First-principles data

| crystal | symmetry | case | measured | method | remark | result |
|---|---|---|---|---|---|---|
| Sc2S | P4/nmm | - | - | optB88-vdW | - | density of states N(E) averaged over approximately EF ± 0.2 eV 0.799 states/eV per atom |
| fluorite-type lanthanum dihydride | Fm-3m | biaxially strained by +3% in the (110) plane | unstrained LaH2 (Fm-3m): volume = 15.17 Å³/atom (diffraction) | HISS | - | average volume per atom 15.7 A^3/atom |
| Ca2C | Fm-3m | - | - | PBEsol+SOC | - | wavenumber of the lowest-lying optical phonon at the Brillouin zone centre (negative if imaginary) 225.2 cm^-1 |
| Ca3WO6 | P21/c | - | volume = 12.91 Å³/atom (diffraction) | PET-OMat-S (machine-learned potential) | - | average volume per atom 13.3 A^3/atom |
| 27R-silicon carbide | R3m | uniaxial strain ε = -1.5% along [1-100] | unstrained SiC (cubic, F-43m): smallest direct gap = 6.0 eV (300 K) | GW (G0W0@r2SCAN) | - | calculated minimum vertical band gap 4.148 eV |
| ScGa2AlN4 | P-42m | -1.6% biaxial strain in the (100) plane | - | PET-OMat-S (machine-learned potential) | - | average volume per atom 12.0 A^3/atom |
| La2CoGa | R3m | - | - | PBEsol | - | E_f -0.30 eV per atom |
| Sc5InN6 | Pmmm | - | - | PBEsol | - | hole effective mass (harmonic mean over directions) 0.408 m0; modulus of rigidity (Hill average) 146.4 GPa; Hill-averaged Young's modulus 355.4 GPa; ν_VRH 0.214; polycrystalline longitudinal sound velocity 8.839 km/s |
| Cu3VS3Se | R3m | - | - | HSE06 | - | calculated bandgap 1.94 eV |
| LiGaSeS | I2_12_12_1 | biaxially strained by +1.5% in the (001) plane | - | optB88-vdW | - | wavenumber of the lowest-lying optical phonon at the Brillouin zone centre (negative if imaginary) 93.26 cm^-1 |
| SrPdAuSi2 | I-4m2 | uniaxial strain ε = -2.4% along [110] | - | MACE-MPA-0 (machine-learned potential) | without LO-TO splitting | highest optical phonon frequency at Γ 315 cm^-1 |
| In2Ga3P2As3 | R3m | - | - | r2SCAN | - | average volume per atom 24.0 A^3/atom |
| InB3P2As2 | Amm2 | - | - | r2SCAN | - | Debye temperature ΘD from the average sound velocity 488.8 K |
| BaPdAg2 | R-3m | - | - | LDA | - | average volume per atom 24.2 A^3/atom |
| rhombohedral Sb | R-3m | +1.5% biaxial strain in the (10-10) plane | unstrained Sb (R-3m): volume = 29.99 Å³/atom (78 K, diffraction) | PBEsol | - | average volume per atom 30.4 A^3/atom |
| geikielite (magnesium titanate) | - | - | a = 5.054, c = 13.898 Å (ilmenite, ceramic, hexagonal setting, X-ray diffraction), density = 3.85 g/cm³ (hexagonal, 298 K) | r2SCAN | - | lattice constant a 5.054 Å; unit cell dimension c 13.88 Å; density ρ 3.900 g cm⁻³; nearest-neighbor distance averaged over all atoms 1.900 Å |